Calculated properties

Crystal & Symmetry & Case & Functional & Remark & Result & experiment \\
\hline
GaNbS$_4$ & R$\bar{3}$m & - & PET-MAD-S 1.6 (machine-learned potential) & - & elastic modulus C$_{44}$ 21.44 GPa & - \\
Sr$_2$AsH & P4/mmm & biaxially strained by -1% in the (001) plane & PBE & - & E$_{strain}$ 1.838 meV atom⁻¹; half-trace of the in-plane stress tensor (compression negative) -1.079 GPa & - \\
Nb$_3$ZrO$_8$ & Pmm2 & - & MACE-MPA-0 (machine-learned potential) & without LO-TO splitting & highest-frequency Γ mode without LO–TO splitting 568 cm⁻¹ & - \\
ordered Zr$_{0.75}$Hf$_{0.25}$O$_2$ & P$\bar{4}$m2 & biaxially strained by +1.5% in the (110) plane & PBEsol & - & E$_{strain}$ 6.270 meV atom⁻¹; half-trace of the in-plane stress tensor (compression negative) 5.998 GPa & - \\
Nb$_3$Ge (niobium-germanium) & Pm$\bar{3}$n & keeping the V$_3$Ge lattice & PBEsol & - & calculated bandgap energy 0.00 eV & unstrained Nb3Ge (phase not stated): band gap = 0 eV (a metal, no gap) \\
NiAl$_7$ & C2/m & -2.25% (001) biaxial strain, out-of-plane dimension fixed & PBEsol & - & E$_{strain}$ 11.74 meV atom⁻¹; half-trace of the in-plane stress tensor (compression negative) -6.021 GPa & - \\
Nb$_2$CIn MAX phase & - & - & vdW-DF-cx & - & average volume per atom 15.5 A^3/atom & - \\
ordered In$_{0.5}$Ga$_{0.5}$Se & P$\bar{6}$m2 & - & PBE+D3(BJ) & - & incompressibility 29 GPa & - \\
ordered SrZr$_{0.5}$Ti$_{0.5}$O$_3$ & P4/mmm & - & HSE06 & - & calculated minimum vertical band gap 3.976 eV & - \\
Li$_2$CrO$_2$F & C2/m & - & PBE+U & - & formation energy per atom -2.67 eV atom⁻¹ & - \\
ordered Ge$_{0.75}$Si$_{0.25}$ & P6$_3$mc & - & r2SCAN & without LO-TO splitting & highest-frequency Γ mode without LO–TO splitting 403 cm⁻¹ & - \\
spinel Lu$_2$CdS$_4$ & - & +1.6% (001) biaxial strain, out-of-plane dimension fixed & PBE & - & calculated bandgap energy 1.13 eV & unstrained Lu2CdS4 (Fd-3m): band gap = 2.5 eV (powder, 300 K, optical) \\
ordered Ga$_{0.5}$Al$_{0.5}$N & Cm & -0.5% uniaxial strain parallel to [010] & PBEsol & - & largest Ga–ligand distance in the first coordination shell 1.962 Å; mean ε$_{trans}$ 0.125 % & - \\
O'3-NaNiO2 & C2/m & - & PBE+U & - & average volume per atom 10.3 A^3/atom & volume = 9.98 Å³/atom (diffraction) \\
CeCrAsS & P4/nmm & - & PET-OMat-S (machine-learned potential) & - & formation energy per atom -0.94 eV atom⁻¹ & - \\
Au$_2$Cu$_3$NiSn$_2$ & Pm & - & PBE & - & density of electronic states g(E) within roughly 0.2 eV on either side of the Fermi level 0.403 states/eV per atom & - \\
Mo2SSe3 & P-6m2 & - & r2SCAN & - & calculated bandgap energy 0.49 eV & - \\
ordered ZnS$_{0.25}$Se$_{0.5}$Te$_{0.25}$ & P3m1 & - & MACE-MPA-0 (machine-learned potential) & - & average volume per atom 24.3 A^3/atom & - \\
ordered Sn$_{1.5}$Ge$_{1.5}$N$_4$ & R$\bar{3}$m & biaxially strained by +1.5% in the (0001) plane & PBE+D3(BJ) & - & effective mass of electrons 0.11 m_e & - \\
NbTaRuCo$_5$ & Pmm2 & P = 5 GPa & PBEsol & - & density of electronic states g(E) within roughly 0.2 eV on either side of the Fermi level 0.975 states/eV per atom & - \\
HfCrAs$_4$ & Cm & - & PET-OMat-S (machine-learned potential) & - & isotropic shear modulus μ (Hill approximation) 58.07 GPa; VRH Young's modulus 150.3 GPa; Hill-averaged Poisson ratio 0.294; polycrystalline longitudinal sound velocity 4.917 km/s; transverse acoustic velocity v$_T$ in polycrystalline form 2.657 km/s; Debye characteristic temperature from elastic data 337.9 K & - \\
HfZr$_2$SnSe$_8$ & I$\bar{4}$ & - & PBE & - & effective mass of electrons 0.57 m_e & - \\
ordered Ta$_{0.25}$Nb$_{0.75}$S$_2$ & P2/m & biaxially strained by +2% in the (001) plane & PBE+D3(BJ) & - & largest S–ligand distance in the first coordination shell 2.485 Å; ε$_⊥$ (normal to the (001) plane) -0.819 % & - \\
ordered Sr$_{0.5}$Ca$_{0.5}$S$_{0.5}$Te$_{0.5}$ & R3m & - & MACE-MPA-0 (machine-learned potential) & - & incompressibility 41 GPa & - \\
ZrSiC$_2$ & Pm & - & PBE & - & calculated bandgap energy 0.21 eV & - \\
cubic STO & - & - & AM05 & - & softest optical mode frequency at q = 0 (negative if unstable) -87.99 cm⁻¹ & - \\
MnPtO$_3$ & R3c & - & PBEsol & - & formation energy per atom -0.91 eV atom⁻¹ & - \\
Cs$_2$InBiBrCl$_5$ & I4mm & -1.5% uniaxial strain parallel to [001] & PBE & - & average volume per atom 38.5 A^3/atom & - \\
LiF$_2$ & - & 2D slab, keeping the AgF$_2$ lattice & BLYP & - & work function Φ 7.42 eV & - \\
Mg$_3$CdZn$_2$O$_6$ & Cm & - & mBJ & - & calculated bandgap energy 3.33 eV & - \\
ordered WGe$_{0.2}$Si$_{1.8}$ & Fmm2 & biaxially strained by -3% in the (001) plane & PBE & - & density of electronic states g(E) within roughly 0.4 eV on either side of the Fermi level 0.165 states/eV per atom; E$_{strain}$ 41.08 meV atom⁻¹; half-trace of the in-plane stress tensor (compression negative) -16.33 GPa & - \\
GaB$_{12}$C$_2$ & R$\bar{3}$m & - & PBEsol & - & unit-cell parameter a 5.629 Å; lattice parameter c 12.78 Å; volumetric mass density 3.174 g/cc; mean nearest-neighbor separation 1.685 Å & - \\